DFT results

With revPBE+D3, we obtain for β-BiI (C2/m) (+1.5% biaxial strain in the (001) plane) an effective mass of electrons of 0.20 m_0. Experimentally, BiI (C2/m) has an electron mass of 0.15 m_e (2.6e+18 carriers per cm³, in the basal plane, Shubnikov-de Haas cyclotron mass). With DFT-PBEsol, we obtain for InGa3P3As (#8) a formation energy per atom of -0.31 eV per atom. Calculations on NbRuCoAl (#99) (uniaxially strained by +2% along [001]) with DFT-r2SCAN (remark: without LO-TO splitting) yield a highest phonon wavenumber at q = 0 (without LO–TO splitting) of 366 1/cm. Calculations on CdZnO2 (#156) with DFT-PBE yield a cell volume per atom of 14.6 Å3/atom. With DFT-PBEsol, we obtain for W3MoO12 (#107) (+1% biaxial (001) strain at constant perpendicular cell length) (remark: doubtful) a strain energy of 4.152 meV per atom. With SevenNet-0 (machine-learned potential), we obtain for CaAl2Si2 (P-3m1) (+3% biaxial strain in the (0001) plane, other dimensions held) (remark: without LO-TO splitting) a highest phonon wavenumber at q = 0 (without LO–TO splitting) of 320 1/cm. Calculations on Ca2ZnGe3H2 (#6) (under biaxial strain of +1.6% in the (100) plane) with DFT-PBE yield a d_max from Zn to its first coordination shell of 1.752 angstrom and a (100) out-of-plane strain of -1.071 %. Calculations on Ga2AlP3 (#156) (uniaxially strained by -2.4% along [1-100]) with HSE06@PBE yield a calculated direct band gap of 2.791 eV. With MACE-MPA-0 (machine-learned potential), we obtain for Ta3W3N4 (#99) (uniaxially strained by -0.5% along [110]) a cell volume per atom of 11.7 Å3/atom. Calculations on L12-ordered Fe3Pd (under 3 GPa pressure) with EAM (force field) yield a cell volume per atom of 12.4 Å3/atom. When Fe3Pd (Pm-3m) at ambient pressure is measured, the volume is 13.91 Å³/atom (diffraction). Calculations on Co3NiSi8 (#166) (under biaxial strain of -2% in the (0001) plane) with DFT-PBEsol yield a cell volume per atom of 12.3 Å3/atom. With PBE+D3(BJ), we obtain for ZrReSe4 (#187) (uniaxially strained by +1.6% along [11-20]) an avg. transverse strain ε_T of -0.665 %. With DFT-PBEsol, we obtain for LaMn2Ge2 (#139) (spins antiparallel between neighbouring (001) planes) a density of states N(E) averaged over approximately E_F ± 0.4 eV of 0.653 states/eV per atom, a maximum spin magnetic moment on a single atom of 2.016 μ_B and an E − E_FM (FM-initialized reference) of -11.41 meV per Mn atom. As measured, LaMn2Ge2 (I4/mmm) has an ordered moment of 3 μB (for Mn, 2 K, neutron diffraction). With SevenNet-l3i5 (machine-learned potential), we obtain for TiPtSi (#22) a formation energy per atom of -0.74 eV per atom. With r²SCAN+rVV10, we obtain for Ni2CuSn (#25) a density of states N(E) averaged over approximately E_F ± 0.2 eV of 0.541 states/eV per atom. Calculations on K5AuCO (#160) with DFT-PBE (remark: doubtful) yield a cell parameter along the c axis of 36.64 angstrom. Calculations on BaRhAgAs2 (#119) (under biaxial strain of +3% in the (001) plane) with SevenNet-l3i5 (machine-learned potential) yield a cell volume per atom of 22.3 Å3/atom. Calculations on CsCl-type RuTa with SCAN yield a cell volume per atom of 15.5 Å3/atom. When RuTa (Pm-3m) is measured, the volume is 16.19 Å³/atom (diffraction). Calculations on PtPd3Ge2Si2 (#6) (under 4 GPa pressure) with DFT-r2SCAN yield a density of states N(E) averaged over approximately E_F ± 0.2 eV of 0.226 states/eV per atom. With PBE+D3(BJ), we obtain for tungsten digermanide (#139) a formation energy per atom of -0.03 eV per atom. With DFT-PBE, we obtain for RuCuAg (#107) (under biaxial strain of +0.5% in the (110) plane) a density of states N(E) averaged over approximately E_F ± 0.2 eV of 0.886 states/eV per atom and a ⟨v_F⟩ of 3.959 10⁵ m/s. Calculations on ZrRuN2 (#166) (applied [0001]–[1-100] shear of +3.6%) with HSE06@PBE yield a calculated direct band gap of 1.766 eV. Calculations on In4Al3GaS12 (#146) with r²SCAN+D3(BJ) yield a cell volume per atom of 19.4 Å3/atom. Calculations on a 2D form of InGaS3 with DFT-PBE (remark: doubtful) yield an E_vac − E_VBM of 6.91 eV.